Simulation summary

crystal	symmetry	system	theory	remark	result	observed
HfV<sub>2</sub>TiSi<sub>4</sub>	R3m	-	MACE-MPA-0 (machine-learned potential)	without LO-TO splitting	top optical phonon 353 cm-1	-
hexagonal YAlO3	P63/mmc	-0.8% uniaxial strain along [1-100]	DFT (r2SCAN)	-	lattice constant a 3.432 Å; lattice constant c 11.42 Å; density 4.647 g/cm³; mean distance to the nearest neighbour 1.927 Å; shortest distance from Y to its first shell of neighbours 2.244 Å; longest distance from Y to its first shell of neighbours 2.249 Å	YAlO3 (orthorhombic, Pnma): density 5.35 g/cm³ (single crystal, undoped); unstrained YAlO3 (hexagonal, P63/mmc): a = 3.678, c = 10.52 Å
InSc<sub>2</sub>F<sub>9</sub>	Cmmm	-	DFT-PBEsol	-	shear modulus (Hill average) 39.97 GPa; Young's modulus (Hill average) 105.2 GPa; Poisson's ratio (Hill average) 0.316; longitudinal speed of sound in a polycrystal 6.915 km/s; transverse speed of sound in a polycrystal 3.588 km/s	-
α-Ga2O3	R-3c	-3% biaxial strain in the (0001) plane	DFT (LDA)	-	mean electron mass 0.25 m_e	Ga2O3 (alpha (corundum, rhombohedral), R-3c): electron mass 0.316 m_e (film, along c, infrared ellipsometry)
WCrO<sub>6</sub>	P4/mmm	(001) in-plane biaxial strain of -3%, no out-of-plane cell relaxation	DFT (r2SCAN)	-	energy relative to the unstrained cell 51.44 meV/atom; mean in-plane stress, positive in tension -22.77 GPa	-
rutile SnO2	P42/mnm	+1.5% uniaxial strain along [001]	rigid-ion Morse (force field)	without LO-TO splitting	top optical phonon 854 cm-1	unstrained SnO2 (rutile (cassiterite), P42/mnm): highest zone-centre phonon 773 cm⁻¹ (Raman)
Na<sub>6</sub>GeSe	P-6m2	-	DFT-PBE	-	density of states within about 0.2 eV of the Fermi level 0.272 states/eV per atom	-
FePtPdNi	P2/m	-	PET-OMat-S (machine-learned potential)	-	energy of formation -0.13 eV/atom	-
CuGaI<sub>4</sub>	P2/m	under 1.5 GPa	r²SCAN+D3(BJ)	-	lattice constant a 6.484 Å; lattice constant b 3.967 Å; lattice constant c 6.822 Å; density 6.065 g/cm³; mean distance to the nearest neighbour 2.768 Å	-
RuPdAl<sub>2</sub>	P4/mmm	-	DFT (LDA)	without LO-TO splitting	top optical phonon 400 cm-1	-
InY<sub>3</sub>Al<sub>2</sub>N<sub>6</sub>	P3m1	-	SevenNet-0 (machine-learned potential)	-	elastic constant C44 35.75 GPa; Poisson's ratio (Hill average) 0.364; longitudinal speed of sound in a polycrystal 6.108 km/s; transverse speed of sound in a polycrystal 2.823 km/s; elastic Debye temperature 377.9 K	-
CsScHf2O6	Amm2	-	MACE-MPA-0+D3(BJ) (machine-learned potential)	-	energy of formation -3.27 eV/atom	-